Calculated properties

AlInPSb (#25), neutral Al vacancy, 32 atoms/cell / DFT-PBEsol (remark: doubtful: the moment doesn't fit the electron count, so bands are partly filled on this k-mesh) / theoretical E_gap (HOMO-LUMO): 0.000 eV
V2TaNbO8 (#21) / PET-OMat-S (machine-learned potential) / B_0: 167 GPa
Bi2Sb2SeTe5 (Pm), sheet, 1 layer / SevenNet-l3i5+D3(BJ) (machine-learned potential) / cleavage energy: 0.45 J m-2
(100) HfSnO4 surface (#65), film thickness 10.2 Å / DFT-PBEsol / surface energy: 1.12 J m-2
InGaPSb (R3m), Pb substituting for In, 1 in 7 / PET-OMat-S (machine-learned potential) / substitution energy: 0.78 eV
GaScAl2O6 (#44), N atom occupying an O lattice site (next to 2 Al and 1 Sc), site fraction 1/24 / DFT (LDA) / cell spin magnetic moment: 1 μ_B / maximum local spin moment: 0.836 μ_B
(110) HfTiN2 surface (#123), film thickness 8.8 Å / DFT-PBE (remark: doubtful: it includes the strain energy of another functional's geometry) / surface energy: 1.40 J m-2
trigonal Se (P3121), Sb substituting for Se, 1 in 27 / PET-OMat-S (machine-learned potential) / substitution energy: -0.10 eV
In3GaN4 (#6), Pb atom occupying an In lattice site (site 3 of 3), 16.7% Pb-doped / DFT-PBE / cell parameter a: 5.750 angstrom / b: 3.501 angstrom / c lattice constant: 6.080 angstrom / mean distance between the dopant and its 4 nearest neighbours: 2.268 angstrom / relative change in volume per atom: 2.952 %
Mg5ZnO6 (C2/m), (100) surface, 12.8 Å film / DFT-PBE / ionisation energy: 5.08 eV
(100) β-gallium sesquioxide surface, film thickness 12.1 Å / HSE06@PBE / theoretical band gap: 3.66 eV [experimental value: bulk Ga2O3 (β, C2/m): optical gap 4.7 eV (single crystal, (100) face, UV transmission)]
Li4SeSO8 (#2) / PBE+D3 (remark: doubtful: it includes the strain energy of another functional's geometry) / formation enthalpy: -1.76 eV/atom
elemental iron (Fe) (#225), (001)-oriented surface, film thickness 8.5 Å / DFT-PBEsol (remark: doubtful) / surface energy: 2.93 J m-2 [experimental value: Fe (α (bcc), Im-3m): mean surface energy 2.2 J/m²]
Co2NiSi6 (#164), Al atom occupying a Co lattice site, 25% Al-doped / DFT (LDA) / average DOS within approximately ±0.4 eV of the Fermi level: 0.250 states/eV per atom
Mo4S3Te5 (#6) / PBE+D3(BJ) / average layer spacing d_avg: 12.80 angstrom
zirconium titanate (ZrTiO4) (#51), (100)-oriented surface, film thickness 7.8 Å / RPBE / theoretical smallest direct gap: 2.878 eV [experimental value: bulk ZrTiO4 (alloy, Pbcn): band gap 3.65 eV (diffuse reflectance at room temperature)]